DFT results

Within MACE-MPA-0+D3(BJ) (machine-learned potential), ZnScAlO4 in R3m, rhombohedral is found to have an elastic constant C44 of 50.57 GPa, a Hill-averaged Poisson ratio of 0.419, a longitudinal sound speed in the polycrystalline material of 6.764 km s⁻¹, a speed of sound (shear waves, polycrystal) of 2.523 km s⁻¹ and a Debye temperature from elastic constants of 379.1 K.

Within PET-OMAD-S (machine-learned potential), WCrO6 in P4/mbm, tetragonal is found to have an elastic constant C44 of 41.99 GPa.

PbCuTe2 in P4/mmm was studied in MACE-MPA-0 (machine-learned potential), where its elastic constant C44 equals 10.51 GPa, its Hill-averaged Poisson ratio equals 0.338, its longitudinal sound speed in the polycrystalline material equals 2.926 km s⁻¹, its speed of sound (shear waves, polycrystal) equals 1.448 km s⁻¹ and its Debye temperature from elastic constants equals 157.6 K.

Y4Pd4AlBi in P4/m was studied in MACE-MPA-0 (machine-learned potential), where its elastic constant C44 equals 31.29 GPa.

HgTe in P3221, trigonal was studied in DFT-LDA (remark: doubtful: it relaxed to a cell whose proportions differ from the given one's by over 8%), where its elastic constant C44 equals 32.48 GPa, its Hill-averaged Poisson ratio equals -0.392, its longitudinal sound speed in the polycrystalline material equals 1.618 km s⁻¹, its speed of sound (shear waves, polycrystal) equals 1.295 km s⁻¹ and its Debye temperature from elastic constants equals 137.0 K. As measured, HgTe (F-43m) has a Poisson's ratio of 0.344 (isotropic average of measured elastic constants) and a longitudinal speed of sound of 2.76 km/s (298 K). As measured, HgTe (zincblende, F-43m) has a Debye temperature of 148 K (calorimetric, low-temperature limit).

Within PET-MAD-S 1.6 (machine-learned potential), TiNbCGe in R3m is found to have an elastic constant C44 of 81.51 GPa, a Hill-averaged Poisson ratio of 0.273, a longitudinal sound speed in the polycrystalline material of 6.057 km s⁻¹, a speed of sound (shear waves, polycrystal) of 3.385 km s⁻¹ and a Debye temperature from elastic constants of 467.0 K.

Within r2SCAN meta-GGA, Cu3Au-type La3In is found to have an elastic constant C44 of 22.64 GPa, a Hill-averaged Poisson ratio of 0.288, a longitudinal sound speed in the polycrystalline material of 3.090 km s⁻¹, a speed of sound (shear waves, polycrystal) of 1.685 km s⁻¹ and a Debye temperature from elastic constants of 175.0 K.

Ir was studied in vdW-DF, where its elastic constant C44 equals 227.3 GPa. In the lab, it shows a C44 of 256 GPa (single crystal, 300 K).

ordered Ge0.2Si0.8C in R3m, rhombohedral was studied in PET-OMAD-S+D3(BJ) (machine-learned potential), where its elastic constant C44 equals 143.4 GPa, its Hill-averaged Poisson ratio equals 0.185, its theoretical Vickers hardness (H_v, empirical model) equals 25.63 GPa, its longitudinal sound speed in the polycrystalline material equals 10.63 km s⁻¹, its speed of sound (shear waves, polycrystal) equals 6.607 km s⁻¹ and its Debye temperature from elastic constants equals 991.2 K.

Within PET-OMAD-S (machine-learned potential), CaMg2N2 in P-3m1 is found to have an elastic constant C44 of 95.74 GPa, a Hill-averaged Poisson ratio of 0.212, a longitudinal sound speed in the polycrystalline material of 8.460 km s⁻¹, a speed of sound (shear waves, polycrystal) of 5.115 km s⁻¹ and a Debye temperature from elastic constants of 715.1 K.

MgCdZnS3 in P3m1 was studied in PET-OMAD-S+D3(BJ) (machine-learned potential), where its elastic constant C44 equals 15.43 GPa.

Within PET-OMAD-S (machine-learned potential), defect chalcopyrite CdGa2Se4 in I-4 is found to have an elastic constant C44 of 28.68 GPa, a Hill-averaged Poisson ratio of 0.264, a longitudinal sound speed in the polycrystalline material of 3.412 km s⁻¹, a speed of sound (shear waves, polycrystal) of 1.932 km s⁻¹ and a Debye temperature from elastic constants of 217.9 K.

MnPd5Ni6 in P4/mmm, tetragonal was studied in MACE-MPA-0 (machine-learned potential), where its elastic constant C44 equals 112.3 GPa, its Hill-averaged Poisson ratio equals 0.322, its longitudinal sound speed in the polycrystalline material equals 5.068 km s⁻¹, its speed of sound (shear waves, polycrystal) equals 2.597 km s⁻¹ and its Debye temperature from elastic constants equals 367.5 K.

ordered Cd0.5Zn0.5S in R3m, rhombohedral was studied in Stillinger-Weber (force field), where its elastic constant C44 equals 32.26 GPa, its Hill-averaged Poisson ratio equals 0.291, its longitudinal sound speed in the polycrystalline material equals 5.365 km s⁻¹, its speed of sound (shear waves, polycrystal) equals 2.913 km s⁻¹ and its Debye temperature from elastic constants equals 344.6 K.

Within MACE-MPA-0 (machine-learned potential), MgGeN2 in R3m is found to have an elastic constant C44 of 46.62 GPa.

Na4HgTl3 in P-4m2, tetragonal was studied in PET-OMAD-S (machine-learned potential), where its elastic constant C44 equals 18.66 GPa.

Within MACE-MPA-0 (machine-learned potential), SrZrPd4Al4 in P4mm, tetragonal is found to have an elastic constant C44 of 25.33 GPa, a Hill-averaged Poisson ratio of 0.387, a longitudinal sound speed in the polycrystalline material of 4.394 km s⁻¹, a speed of sound (shear waves, polycrystal) of 1.887 km s⁻¹ and a Debye temperature from elastic constants of 239.2 K.

PtNiAl3 in P3m1, trigonal was studied in PET-OMat-S (machine-learned potential), where its elastic constant C44 equals 78.85 GPa, its Hill-averaged Poisson ratio equals 0.271, its longitudinal sound speed in the polycrystalline material equals 5.719 km s⁻¹, its speed of sound (shear waves, polycrystal) equals 3.207 km s⁻¹ and its Debye temperature from elastic constants equals 430.0 K.

La2CoSiO6 in P4/mmm, tetragonal was studied in PET-OMat-S (machine-learned potential), where its elastic constant C44 equals 67.25 GPa.

Within MACE-MPA-0 (machine-learned potential), ordered Si0.5Ge0.5 in P3m1, trigonal is found to have an elastic constant C44 of 40.07 GPa.

Within optB88-vdW, L12 TaIr3 is found to have an elastic constant C44 of 244.6 GPa, a Hill-averaged Poisson ratio of 0.241, a longitudinal sound speed in the polycrystalline material of 5.365 km s⁻¹, a speed of sound (shear waves, polycrystal) of 3.135 km s⁻¹ and a Debye temperature from elastic constants of 417.9 K.

CoNiAl in P3m1, trigonal was studied in EAM (force field) (remark: doubtful: it relaxed to a cell whose proportions differ from the given one's by over 8%), where its elastic constant C44 equals 30.62 GPa, its Hill-averaged Poisson ratio equals 0.316, its longitudinal sound speed in the polycrystalline material equals 4.657 km s⁻¹, its speed of sound (shear waves, polycrystal) equals 2.414 km s⁻¹ and its Debye temperature from elastic constants equals 345.7 K.

LaAuSi in I41md, tetragonal was studied in SevenNet-0 (machine-learned potential), where its elastic constant C44 equals 20.81 GPa, its Hill-averaged Poisson ratio equals 0.392, its longitudinal sound speed in the polycrystalline material equals 3.692 km s⁻¹, its speed of sound (shear waves, polycrystal) equals 1.556 km s⁻¹ and its Debye temperature from elastic constants equals 182.9 K.

SiC in R-3m, rhombohedral was studied in PET-OMAD-S (machine-learned potential), where its elastic constant C44 equals 110.3 GPa, its Hill-averaged Poisson ratio equals 0.188, its longitudinal sound speed in the polycrystalline material equals 11.45 km s⁻¹, its speed of sound (shear waves, polycrystal) equals 7.093 km s⁻¹ and its Debye temperature from elastic constants equals 1051 K. Measurements on SiC (phase not stated) find a longitudinal speed of sound of 11.6 km/s, a transverse speed of sound of 7.27 km/s and a Debye temperature of 1200 K (298 K). Measurements on SiC (α, P63mc) find a Poisson's ratio of 0.14.

Within DFT (PBEsol), ordered Ge0.75Sn0.25 in P-4m2, tetragonal (remark: doubtful: the k-mesh, or the interpolation on it, may be too coarse) is found to have an elastic constant C44 of 37.70 GPa, a Hill-averaged Poisson ratio of 0.282, a theoretical Vickers hardness (H_v, empirical model) of 4.504 GPa, a longitudinal sound speed in the polycrystalline material of 4.254 km s⁻¹, a speed of sound (shear waves, polycrystal) of 2.345 km s⁻¹ and a Debye temperature from elastic constants of 263.5 K.

Cu3Au-type MnNi3 was studied in DFT (PBE), where its elastic constant C44 equals 130.7 GPa, its highest spin moment of any atom equals 3.241 μB, its isotropically averaged Drude plasma energy equals 5.147 eV, its (ρλ)_avg over directions equals 7.938 10⁻¹⁶ Ω m², its Hill-averaged Poisson ratio equals 0.276 and its longitudinal sound speed in the polycrystalline material equals 5.867 km s⁻¹. In experiments on it, the ordered moment is 3.18 μB (for Mn, ordered alloy, average Mn moment).

Li4SnO4 in I4/m was studied in PET-OMAD-S (machine-learned potential), where its elastic constant C44 equals 5.89 GPa and its Hill-averaged Poisson ratio equals 0.374.

Within MACE-MPA-0 (machine-learned potential), CoCu3 in P-6m2, hexagonal is found to have an elastic constant C44 of 41.45 GPa, a Hill-averaged Poisson ratio of 0.344, a longitudinal sound speed in the polycrystalline material of 4.875 km s⁻¹, a speed of sound (shear waves, polycrystal) of 2.374 km s⁻¹ and a Debye temperature from elastic constants of 349.8 K.

Cd7S6Se in R3m, rhombohedral was studied in PET-OMAD-S (machine-learned potential), where its elastic constant C44 equals 13.78 GPa.

Within DFT (PBE), CsCl-type AgLi in Pm-3m is found to have an elastic constant C44 of 30.23 GPa.

Within MACE-MPA-0 (machine-learned potential), ordered GeS1.75Se0.25 in R3m, rhombohedral is found to have an elastic constant C44 of 27.06 GPa.

CSi3 in P3m1, trigonal was studied in PET-OMat-S (machine-learned potential), where its elastic constant C44 equals 68.05 GPa.